First-principles data

When rhombohedral Al$_3$CrO$_6$ [#146] is calculated with r²SCAN+U, the atomic volume is 9 Å³/atom. When trigonal Hf$_4$VC$_3$P$_2$ [#164] is calculated with r2SCAN meta-GGA, the atomic volume is 14 Å³/atom. We ran r2SCAN meta-GGA on trigonal Ti$_4$V$_7$Al [#164] and found that its atomic volume is 16 Å³/atom. We ran r²SCAN+U on monoclinic IrVO$_3$ [#6] and found that its atomic volume is 11 Å³/atom. When orthorhombic scandium chromite (ScCrO$_3$) [#62] is calculated with r2SCAN meta-GGA, the atomic volume is 10 Å³/atom. When cubic CsGe [#218] is calculated with r2SCAN meta-GGA, the atomic volume is 41 Å³/atom. When CsGe (P-43n) is measured, the volume is 39.77 Å³/atom (296 K, diffraction). We ran r2SCAN meta-GGA on orthorhombic Sr$_2$Ge$_2$Si [#63] and found that its atomic volume is 26 Å³/atom. We ran r²SCAN+rVV10 on triclinic BiCu$_3$SnS$_4$ [#1] and found that its atomic volume is 21 Å³/atom. We ran r2SCAN meta-GGA on B2 strontium oxide and found that its atomic volume is 15 Å³/atom. In the lab, SrO (Fm-3m) shows a volume of 17.18 Å³/atom (diffraction). When tetragonal YSc$_2$Ge [#123] is calculated with r2SCAN meta-GGA, the atomic volume is 24 Å³/atom. When rhombohedral CaMgCu$_2$As$_2$ [#166] is calculated with r2SCAN meta-GGA, the atomic volume is 19 Å³/atom. When V2Au3P3 [R-3m] is calculated with r²SCAN+rVV10, the atomic volume is 16 Å³/atom. We ran r²SCAN+rVV10 on ScNbSe4 [P3] and found that its atomic volume is 24 Å³/atom. We ran r2SCAN meta-GGA on orthorhombic CaCu$_2$O$_3$ [#59] and found that its atomic volume is 12 Å³/atom. We ran r2SCAN meta-GGA on Cd2Zn3O5 [P21] and found that its atomic volume is 13 Å³/atom. We ran r2SCAN meta-GGA on Mn3Ir9B4 [R3m] and found that its atomic volume is 12 Å³/atom.